KAg2SbS4 (I-42m): theory against experiment

Lattice constant a. Calculations give 6.744 Å with HSEsol, 6.858 Å with r2SCAN+D3, 6.808 Å with HSE06, 6.857 Å with r2SCAN+D4, 6.856 Å with r2SCAN, 6.814 Å with PBE0, 6.904 Å with r2SCAN-L, 6.89 Å with revPBE+D3, 6.86 Å with vdW-DF3-opt2, 7.083 Å with vdW-DF2, 6.788 Å with PBE, 6.698 Å with PBEsol, 6.981 Å with BEEF-vdW and 6.624 Å with LDA. In the lab it is 6.886 Å (diffraction).

Lattice constant c. Calculations give 9.661 Å with RPBE, 9.68 Å with B3LYP, 8.436 Å with vdW-DF3-opt2, 8.478 Å with optB88-vdW, 8.388 Å with vdW-DF-cx, 8.645 Å with r2SCAN, 8.604 Å with LDA, 9.234 Å with PBE, 8.723 Å with HSEsol, 8.803 Å with PBEsol, 8.869 Å with BEEF-vdW, 8.989 Å with PBE0, 9.025 Å with HSE06 and 8.206 Å with HSE06+D3. In the lab it is 8.438 Å (diffraction).

Volume. Calculations give 25.36 Å³/atom with optB88-vdW, 24.69 Å³/atom with PBEsol, 23.6 Å³/atom with LDA, 25.41 Å³/atom with AM05, 24.87 Å³/atom with optB86b-vdW, 26.82 Å³/atom with LAK, 26.61 Å³/atom with PBE, 26.09 Å³/atom with PBE0, 25.05 Å³/atom with rev-vdW-DF2, 25.39 Å³/atom with r2SCAN, 26.17 Å³/atom with HSE06, 25.42 Å³/atom with r2SCAN0, 28 Å³/atom with revPBE and 24.56 Å³/atom with r2SCAN+D3. Experiment gives 25.01 Å³/atom (diffraction).